DFT results

We ran DFT-r2SCAN on MgHgTe2 (Pmn21) (+1.5% uniaxial strain along [010]) and found that its hole mass (harmonic mean over directions) is 0.238 m_e, its energy relative to the unstrained cell is 0.895 meV/atom and its uniaxial stress, positive in tension is 0.555 GPa.

When PbMg4S3Se2 (Imm2) (on the lattice of PbCd4S3Se2) is calculated with DFT-HSE06, the mean electron effective mass is 1.33 m_e.

We ran MACE-MPA-0 (machine-learned potential) on trigonal Ca2Ni3CuGaSi (P3m1) and found that its bulk modulus is 68 GPa.

We ran DFT-PBEsol on tetragonal CrPd4Au3 (I4/mmm) (↑↓↑↓ spin stacking of (001) planes) and found that its volume is 15 Å³/atom.

We ran DFT-r2SCAN on BP (P42/mnm) and found that its computed smallest direct gap is 1.522 eV. Measurements on BP (F-43m) find a smallest direct gap of 4.25 eV (film, photo- and electroreflectance).

When tetragonal Ba2Au4Zn3Ga (P-4m2) ((001)-plane biaxial strain: +1.5%) is calculated with DFT-r2SCAN, the volume is 23 Å³/atom.

When rhombohedral Cs3KF4 (R3m) is calculated with EV93, the mean electron effective mass is 0.50 m_e.

When rhombohedral LaH2Cl (R-3m) is calculated with DD-r2SCANH, the computed band gap is 4.0 eV.